We ran rMS-RPBEl on Ti2Ag4Ni2B (No. 139) and found that its net spin moment is 0.46 Bohr magnetons per atom.

When MnNbAl (P63/mmc) (on the lattice of TiNbAl) is calculated with PBEsol+SOC, the net spin moment is 0.82 Bohr magnetons per atom.

When NbAlCo4 (No. 216) is calculated with TM, the net spin moment is 0.48 Bohr magnetons per atom.

When Na3EuBi2S6 (No. 12) is calculated with DFT-r2SCAN, the net spin moment is 0.50 Bohr magnetons per atom.

When TaPd2Ni (No. 123) (-2.4% biaxial strain in the (001) plane) is calculated with r2SCAN+SOC, the net spin moment is 0.18 Bohr magnetons per atom.

When Sc3CoIn2 (No. 123) (+2.4% biaxial strain in the (110) plane, other dimensions held) is calculated with DFT (LDA), the net spin moment is 0.05 Bohr magnetons per atom.

When TiVI6 (No. 162) (on the lattice of ZrVI6) is calculated with v2-sregTM, the net spin moment is 0.37 Bohr magnetons per atom.

We ran TASK on GdSbO4 (No. 13) and found that its net spin moment is 1.17 Bohr magnetons per atom.

When TaZrCrRu (No. 99) (on the lattice of TaNbCrRu) is calculated with BEEF-vdW, the net spin moment is 0.13 Bohr magnetons per atom.

We ran DFT (LDA) on Sr4Mn4Sn3Ge (No. 107) (remark: not the ground state) and found that its net spin moment is 1.14 Bohr magnetons per atom.

When CeCuGe (P63/mmc) is calculated with AM05+SOC, the net spin moment is 0.28 Bohr magnetons per atom. In experiments on it, the saturation moment per atom is 0.4 μB (powder, 4.2 K, magnetization to 35 T extrapolated to zero field).

When CeCo2P2 (I4/mmm) is calculated with optB86b-vdW, the net spin moment is 0.23 Bohr magnetons per atom.